DFT results

| Crystal | Symmetry | Method | Remark | Result | lab value |
|---|---|---|---|---|---|
| SrF₂ | P6₃/mmc, No. 194 | HSE06+D3 | - | calculated direct band gap 6.87 eV; density 4.34 g/cm^3; energy relative to competing phases 316 meV/atom | SrF2 (CaF2 type, Fm-3m): density = 4.18 g/cm³ |
| SnNH₃BrCl | Cm, No. 8 | HSE06 | - | calculated direct band gap 3.51 eV | - |
| Al₄Si₄C₇ | R-3m, No. 166 | HSE06 | - | calculated direct band gap 2.38 eV | - |
| Mo₂VLiSe₆ | P6₃/mcm, No. 193 | HSE06 | - | calculated direct band gap 1.37 eV | - |
| LiTaO3 | Pnna | HSE06 | - | calculated direct band gap 4.72 eV; calculated band-gap energy (incl. SOC) 4.72 eV | LiTaO3 (R3c): smallest direct gap = 4.9 eV (298 K), optical gap = 4.64 eV (single crystal, optical absorption) |
| GaGe₂SbTe₆ | R3, No. 146 | HSE06 | - | calculated direct band gap 1.18 eV | - |
| ScBi₂K₃S₆ | P-3m1, No. 164 | HSE06 | - | calculated direct band gap 2.68 eV | - |
| ScCsO₂ | Cmce, No. 64 | HSE06 | - | calculated direct band gap 4.95 eV; calculated band-gap energy (incl. SOC) 4.95 eV | - |
| ThOS | P4/nmm, No. 129 | HSE06 | - | calculated direct band gap 1.99 eV; density 8.80 g/cm^3; energy relative to competing phases -98 meV/atom | band gap = 2.22 eV (single crystal, single-crystal optical absorption), density = 8.78 g/cm³ (tetragonal) |
| Rh₂GaFeO₆ | R3, No. 146 | r2SCAN+U | - | calculated direct band gap 1.60 eV | - |
| CuGeO₃ | Pmma, No. 51 | HSE06 | - | calculated direct band gap 4.18 eV; density 4.64 g/cm^3; energy relative to competing phases -34 meV/atom | density = 5.11 g/cm³; CuGeO3 (dehydrated dioptase type, R-3): band gap = 3.47 eV (powder, 300 K, UV-VIS reflectance) |
| Mo₂WTiO₈ | Cmc2₁, No. 36 | HSE06 | - | calculated direct band gap 2.02 eV; calculated band-gap energy (incl. SOC) 1.92 eV; density 6.73 g/cm^3; energy relative to competing phases 74 meV/atom | - |
| Pd3SnO8 | P21/c | HSE06 | - | calculated direct band gap 1.78 eV | - |
| BAsO₃ | Pna2₁, No. 33 | HSE06 | - | calculated direct band gap 6.33 eV | - |
| K₂Te₂ | Pbam, No. 55 | HSE06 | - | calculated direct band gap 1.58 eV; calculated band-gap energy (incl. SOC) 1.44 eV | - |
| Ti₂PoO₆ | Pbcn, No. 60 | HSE06 | - | calculated direct band gap 4.04 eV; calculated band-gap energy (incl. SOC) 3.21 eV; density 6.56 g/cm^3; energy relative to competing phases 20 meV/atom | - |
| La3N2F3 | C2/m | r2SCANh | - | calculated direct band gap 2.05 eV; calculated band-gap energy (incl. SOC) 1.98 eV; density 5.54 g/cm^3; energy relative to competing phases 117 meV/atom | - |
| AgSbO3 | Pn-3 | HSE06 | - | calculated direct band gap 1.98 eV | AgSbO3 (Fd-3m): band gap = 2.3 eV (powder, spectroscopic ellipsometry) |
| MoScB₄ | Pbam, No. 55 | r²SCAN | - | calculated direct band gap 0.42 eV | - |
| LaGaN2 | P212121 | HSE06 | - | calculated direct band gap 3.21 eV | - |
| CdAg₂GeTe₃Se | Cm, No. 8 | HSE06 | - | calculated direct band gap 0.64 eV | - |
| InZn₂RbO₄ | R-3m, No. 166 | HSE06 | - | calculated direct band gap 3.02 eV; density 5.98 g/cm^3; energy relative to competing phases 26 meV/atom | - |
| CdCu₂GeO₄ | Pmn2₁, No. 31 | HSE06 | - | calculated direct band gap 0.69 eV; density 6.04 g/cm^3; energy relative to competing phases 122 meV/atom | - |
| CdCaSe₂ | R-3m, No. 166 | HSE06 | - | calculated direct band gap 2.72 eV | - |
| N₂O₂B₃F₁₁ | C2, No. 5 | HSE06 | - | calculated direct band gap 4.56 eV | - |
| BeMg₂P₂ | P6₃/mmc, No. 194 | HSE06 | - | calculated direct band gap 2.69 eV; density 2.08 g/cm^3; energy relative to competing phases 90 meV/atom | - |
| Ba4Ni3O9 | P321 | r2SCANh | - | calculated direct band gap 2.33 eV; calculated band-gap energy (incl. SOC) 2.27 eV; density 6.41 g/cm^3; energy relative to competing phases -3 meV/atom | - |
| α-Ga₂O₃ | - | HSE06 | - | calculated direct band gap 4.87 eV | smallest direct gap = 5.3 eV (α (corundum)) |
| Ti₂AlIn₃Se₁₀ | Cm, No. 8 | HSE06 | - | calculated direct band gap 1.44 eV | - |
| Al₂Mg₃N₄ | P-3m1, No. 164 | HSE06 | - | calculated direct band gap 2.93 eV; density 3.06 g/cm^3; energy relative to competing phases 185 meV/atom | Al2Mg3N4 (hexagonal): density = 3.05 g/cm³ |
| NdKO₂ | P6₃/mmc, No. 194 | HSE06 | 4f levels left out | calculated direct band gap 5.26 eV | - |
| IrSb2 | P21/c | r2SCAN+rVV10 | - | calculated direct band gap 0.85 eV | - |